We ran PET-OMat-S (machine-learned potential) on Mn<sub>2</sub>PdZn (P4/mmm, #123) (+0.5% isotropic strain within the (001) plane) and found that its V/N is 15 A^3/atom.

When AlNi<sub>2</sub>Cu<sub>2</sub> (R-3m, #166) is calculated with EAM (force field) (remark: doubtful: it relaxed to a cell whose proportions differ from the given one's by over 8%), the wavenumber of the lowest-lying optical phonon at the Brillouin zone centre (negative if imaginary) is 56.14 1/cm.

We ran PBEsol on tetragonal EuSrVO4 (I4mm) (-2% strain applied along the [100] axis) and found that its net magnetic moment μ is 1.1 μB/atom.

We ran LDA on Si3C2Ge (Cm) (+0.75% biaxial strain in the (001) plane) and found that its near-Fermi-level density of states (DOS, window half-width ≈ 0.4 eV) is 0.126 states/eV per atom.

When CuAu-ordered InGaSb<sub>2</sub> (P-4m2, #115) (shear strain of +3.6% between the [100] and [001] directions) is calculated with MACE-MPA-0 (machine-learned potential) (remark: without LO-TO splitting), the ω<sub>max</sub>(Γ) is 194 1/cm.

We ran HSE06 on SrPbSc<sub>4</sub>O<sub>8</sub> (Amm2, #38) and found that its computed energy band gap is 3.8 eV.

In experiments on unstrained Fe3PO7 (rhombohedral, non-centrosymmetric, R3m), the ordered moment is 4.3 μB (powder, for Fe). When grattarolaite (Fe<sub>3</sub>PO<sub>7</sub>) (-2.4% isotropic strain within the (0001) plane) is calculated with PBE (remark: not the ground state), the largest local spin magnetic moment μ<sub>spin</sub> is 3.996 μB, the E<sub>strained</sub> − E<sub>unstrained</sub> is 7.034 meV per atom and the mean in-plane stress σ<sub>∥</sub> (positive = tensile) is -3.472 GPa.

When ZrRuSi2 (Pmn21) is calculated with PBEsol, the formation energy per atom is -0.8 eV atom⁻¹.